Computed values

dicalcium cuprate (space group Immm) by r2SCAN+U (remark: without scattering by spins) => r2SCAN+U phonon thermal conductivity in the a direction at 300 K from Boltzmann transport theory 8.74 W/mK, b-axis lattice thermal conductivity κl at T = 300 K from Boltzmann transport theory at the r²SCAN+U level 11.34 W/mK, κL along c at 300 K (r2SCAN+U, phonon BTE) 9.04 W/mK, maximum directional κL at 300 K from the r2SCAN+U phonon Boltzmann transport equation 11.34 W/mK, orientation-averaged κph at 300 K with all elements monoisotopic (Boltzmann transport, r2SCAN with a Hubbard U correction) 9.83 W/mK
Ti2PoO6 (space group Pbcn) by PBEsol-1/2 => direct–fundamental bandgap difference ΔEg (PBEsol-1/2) 0.10 eV
In5CoTb (space group P4/mmm) by r2SCAN => density 8.55 g/cm3, energy above the convex hull of competing phases 0 meV per atom, Fermi-level density of states 0.31 per eV per atom
zinc-blende AlP (space group F-43m) by r2SCAN => density 2.34 g/cm3, energy above the convex hull of competing phases -587 meV per atom, crystal binding energy relative to isolated atoms 4.23 eV/atom [observed: density 2.4 g/cm³ (cubic, 300 K), cohesive energy 4.31 eV per atom (with the zero-point energy taken out)]
SnLaPb2NaSe5 (space group P1), (120) surface plane by r2SCAN => specific surface energy 0.30 J/m^2
AlGa2O4 (space group R3m) by r2SCAN => V/N 11.2 A^3/atom
Cs2Ag2Cu2TaVTe8 (space group P21) by Slack's formula on r2SCAN+rVV10's elastic constants => lattice thermal conductivity at 300 K from the Slack model 0.3 W/mK
SmAl2C2 (space group P63/mmc) by r2SCAN (remark: 4f levels left out) => calculated band gap 0.00 eV
tetragonal rutile stannic oxide by DD-RSH-CAM with spin-orbit coupling => calculated energy by which the lowest direct gap exceeds the band gap with the DD-RSH-CAM functional 0.00 eV
Ru2YGe2 (space group I4/mmm) by r2SCAN => density 8.21 g/cm3, energy above the convex hull of competing phases -91 meV per atom, crystal binding energy relative to isolated atoms 5.60 eV/atom, Fermi-level density of states 0.44 per eV per atom
Sc4C3 (space group I-43d) by AMSET without the carriers' screening of phonons (r2SCAN's bands fitted to HSE06's, with spin-orbit coupling) => Fröhlich scattering fraction for electrons in the impurity-free crystal at 600 K 92 %, n-type power factor anisotropy at 600 K (AMSET, best-axis peak over worst-axis value at the same doping) 1.0, peak n-type thermoelectric power factor S²σ at 600 K along the most favorable axis, from AMSET 17.4 μW/(cm K²), electrical conductivity at an electron concentration of 10¹⁹ cm⁻³ and 600 K (AMSET) 49 S/cm, electron drift mobility μ computed using AMSET at a carrier density of 10¹⁹ cm⁻³ and 600 K 30 cm²/Vs
Zn3MgO4 (space group P3m1), temperature: 300, grain: 20 by r2SCAN => lattice thermal conductivity along [001] at 300 K obtained by solving the BTE with r2SCAN force constants 25.75 W/mK
Mo2ZrScC4 (space group P-3m1) by PBEsol => V/N 11.0 A^3/atom
barium nickel trioxide (space group P6_3cm), temperature: 300 by Boltzmann equation in r2SCAN => average lattice thermal conductivity at 300 K from the Boltzmann transport equation with r2SCAN 14.25 W/mK, κ_lat along the lowest-conductivity axis (T = 300 K, r²SCAN) 2.58 W/mK, lattice thermal conductivity anisotropy κ_max/κ_min at 300 K (r2SCAN) 14.6, mean phonon Γ/ω (r2SCAN, 300 K) 1.5 %, fraction of the phonon thermal conductivity carried by interband tunneling at 300 K (r2SCAN BTE) 6.03 %
Mo3W3S20 (space group Pm) by r2SCAN+rVV10 (remark: without LO-TO splitting) => highest-frequency Γ mode without LO–TO splitting 473 cm^-1
Ir6Mo2ScLi3 (space group Immm) by r2SCAN+rVV10 => density 14.07 g/cm3, energy above the convex hull of competing phases 72 meV per atom, crystal binding energy relative to isolated atoms 5.92 eV/atom, Fermi-level density of states 0.081 per eV per atom
molybdenum (space group Im-3m), (211) surface plane by r2SCAN => work function 4.09 eV [observed: work function 4.6 eV (bcc, single crystal, (211) face, clean surface, relative to the tip's average work function, probe-hole field emission microscopy)]
MgSnGe2Se4 (space group P-4m2) by r2SCAN+rVV10 => formation energy per atom -0.51 eV/atom
AuCs2H2I (space group P4/mmm), (216) surface plane by r2SCAN+rVV10 => specific surface energy 0.21 J/m^2
BiSn2 (space group R-3m) by r2SCAN => elastic shear modulus 18 GPa, Young's modulus 45 GPa
cesium lead trifluoride (space group Ima2), (010) surface plane by r2SCAN+rVV10 => E_vac − E_VBM 6.68 eV
Pb4PoTe3 (space group Pm-3m) by HSE06 => calculated lowest direct bandgap 0.69 eV
Ta2SnCoO8 (space group Immm) by r2SCAN+U => total magnetic moment per atom 0.00 μ_B/atom
BeZnSe2 (space group R3m), temperature: 300 by PBEsol => PBEsol phonon thermal conductivity in the c direction at 300 K from the Boltzmann transport equation 19.24 W/mK